DFT results

Within GGA-PBEsol, GaAlAsSb [#160] (+1.5% isotropic strain within the (0001) plane) is found to have a direction-averaged hole mass m$_h$ (harmonic mean) of 0.095 m_e, an E(ε) − E(0) of 4.610 meV per atom and a mean biaxial stress (tension positive) of 1.936 GPa.
Within SevenNet-l3i5 (machine-learned potential), Rb$_3$TiF$_7$ [#127] (+1% isotropic strain within the (001) plane) is found to have an atomic volume of 19 A^3/atom. In experiments on unstrained Rb3TiF7 (P4/mbm), the volume is 18.28 Å³/atom (diffraction).
CoZrH3 [Cmcm] was studied in rev-vdW-DF2 (remark: doubtful), where its maximum local spin moment equals 0.373 μB.
Cs$_4$As$_3$Cl$_3$ [#8] was studied in LAK, where its computed band-gap energy equals 0.6 eV.